compound	symmetry	case	method	remark	result	experiment
As1 Au1 Ca1	P-6m2, No. 187	-	GGA-PBEsol	-	enthalpy of formation -0.85 eV per atom	-
Mo1 Rh1	P4/mmm, No. 123	-	GGA-PBEsol	-	volume per atom 14.3 Å^3/atom	-
C6H10Cl4N4Pt	P-1, No. 2	P = 1.5 GPa	r2SCAN+D3(BJ)	-	volume per atom 11.3 Å^3/atom	C6H10Cl4N4Pt (P-1) at ambient pressure: volume 12.77 Å³/atom (293 K, diffraction)
Al2GaPAs2	Imm2	+6.75% shear strain between [100] and [001]	GGA-PBEsol	without LO-TO splitting	top zone-centre optical mode 423 cm^-1	-
Nb8Sn3AuC4	Imm2	at 6 GPa	HSE	-	density of states within about 0.4 eV of the Fermi energy 0.380 states/eV per atom	-
yttrium heptatantalate (YTa7O19)	P-6c2, No. 188	biaxially strained by +0.5% in the (0001) plane	PET-OMAD-S+D3(BJ) (machine-learned potential)	-	elastic strain energy 0.820 meV atom⁻¹; direction-averaged in-plane stress σip (positive for tension) 2.148 GPa	-
Ga1 La3 O9 Y2	P3m1, No. 156	-	MACE-MPA-0+D3(BJ) (machine-learned potential)	-	volume per atom 14.3 Å^3/atom	-
Al2 Fe1 Sc1	Cmcm, No. 63	ferromagnetically ordered	GGA-PBEsol	-	unit-cell parameter a 3.810 Å; b lattice parameter 9.355 Å; cell length c 7.022 Å; ρ 4.107 g/cm³; average distance from each atom to its closest neighbor 2.500 Å	-
Bi1 Ca2 Mg1 Sb1	Cmc21, No. 36	-	r²SCAN	-	calculated minimum direct energy gap 1.036 eV	-
Cd3 Mg1 S1 Se3	P3m1, No. 156	-	GGA-PBEsol	-	lowest zone-centre optic mode frequency (negative when imaginary) 27.25 cm^-1	-
Na2CaHfTe4	P2/m	-	HLE16	-	calculated minimum direct energy gap 0.622 eV	-
Al2 Co1 Rh1	Fm-3m, No. 225	-	rSCAN	-	volume per atom 12.3 Å^3/atom	-